First-principles data

V2NiPd (space group P4/mmm); r2SCAN; atomic volume: 13.0 Å3/atom
Cs2KMoCl6 (space group Fm-3m); r2SCAN+U+rVV10; atomic volume: 31.1 Å3/atom
Co4AgGa5 (space group P4/mmm); r2SCAN; atomic volume: 12.7 Å3/atom
La2Ir2Sn (space group Immm); r2SCAN; atomic volume: 23.8 Å3/atom
EuBi3V4O16 (space group P-4m2); r2SCAN; atomic volume: 14.2 Å3/atom
Cd6TiO8 (space group Fm-3m); r2SCAN; atomic volume: 13.4 Å3/atom
Y3SnSe6 (space group Cmc21); r2SCAN+rVV10; atomic volume: 26.5 Å3/atom
HfMn4Zn (space group F-43m); r2SCAN; atomic volume: 14.7 Å3/atom
Ca3Co2Si4O14 (space group C2/c); r2SCAN+U; atomic volume: 11.7 Å3/atom
VPd9Cu2 (space group P4/mmm); r2SCAN; atomic volume: 14.3 Å3/atom
Ba2Mo15Se19 (space group R-3c); r2SCAN; atomic volume: 22.9 Å3/atom
Na2ZrGeS5 (space group Cmc21); r2SCAN; atomic volume: 22.7 Å3/atom
CrFePd4 (space group P4/mmm); r2SCAN; atomic volume: 14.3 Å3/atom
Zr6PTe2 (space group P-62m); r2SCAN; atomic volume: 21.2 Å3/atom
La2ZrNi9 (space group R-3m); r2SCAN; atomic volume: 14.3 Å3/atom
FePt3Cu (space group C2/c); r2SCAN; atomic volume: 14.1 Å3/atom
BaZr2Se4 (space group Cmcm); r2SCAN+rVV10; atomic volume: 25.4 Å3/atom
K2ScGaF6 (space group Fm-3m); r2SCAN; atomic volume: 17.4 Å3/atom
MnTe (space group Pnma); r2SCAN+rVV10; atomic volume: 29.8 Å3/atom; vs expt.: MnTe (P63/mmc): volume 25.08 Å³/atom (diffraction)
Nb2RhAl3 (space group P63/mmc); r2SCAN; atomic volume: 15.4 Å3/atom
Rb3Tl3HgF8 (space group R-3m); r2SCAN; atomic volume: 22.6 Å3/atom
LiInAl2Cl8 (space group P-3m1); r2SCAN+rVV10; atomic volume: 28.8 Å3/atom
CuSe2 (space group P63/mmc); r2SCAN; atomic volume: 20.7 Å3/atom; vs expt.: CuSe2 (Pnnm): volume 19.43 Å³/atom (diffraction)
Rb2LiUBr6 (space group Fm-3m); r2SCAN+U; atomic volume: 35.1 Å3/atom